crystal	symmetry	system	functional	result	expt.
GeSi3O8	Cmmm	+1.12% shear strain between [010] and [001]	PBEsol	theoretical min. direct gap 3.871 eV	-
BiOBr	Pnma	-	HSE06@PBE	theoretical band gap 3.6 eV	BiOBr (P4/nmm): band gap 2.77 eV
Li8GeO6	P63cm	+4.5% uniaxial strain along [1-100], other dimensions held	LDA	mean NN distance 1.864 Å; shortest O nearest-neighbour distance 1.751 Å; distance from O to its farthest first-shell neighbor 2.258 Å	-
hafnium vanadium aluminum carbide (Hf3V3Al6C10)	P-3m1	-2.25% biaxial strain in the (0001) plane	PBEsol	theoretical band gap 0.0 eV	-
Ir2GeSi	Pmn21	-	PBEsol	ρ 13.69 g/cm3; mean NN distance 2.451 Å; unit-cell edge length a 3.360 Å; lattice constant b 5.582 Å; c 6.275 Å; average nearest-neighbor distance at the 10-coordinate Ir site 2.679 Å	-
BaSrHfTiO6	F-43m	-2.25% biaxial strain in the (001) plane, other dimensions held	r2SCANh	theoretical band gap 3.9 eV	-
Ga6AsSb5	Cm	-0.5% biaxial strain in the (001) plane	r²SCAN	energy relative to the unstrained structure 0.608 meV/atom; average in-plane normal stress (+ tensile, − compressive) -0.633 GPa	-
beta-LiAg	Pm-3m	-	WC	density of states N(E) averaged over approximately E_F ± 0.2 eV 0.290 states/eV per atom	-
lead hafnium titanium oxide (Pb2HfTiO6)	P4mm	-	PBE	theoretical min. direct gap 2.854 eV	-
anatase TiO2	-	-2% biaxial strain in the (110) plane	HSE06	theoretical min. direct gap 3.833 eV	unstrained TiO2 (anatase, I41/amd): smallest direct gap 3.5 eV
NaAgLi2H8N4	C2	+3.6% uniaxial strain along [001]	PBE+D3(BJ)	m_h* (harmonic average over directions) 1.727 m_0	-
orthorhombic MgSiN2	Pna21	+2% uniaxial strain along [100]	HSE06@PBE	theoretical min. direct gap 5.673 eV	MgSiN2 (Pna21): smallest direct gap 6.35 eV (film, optical transmittance)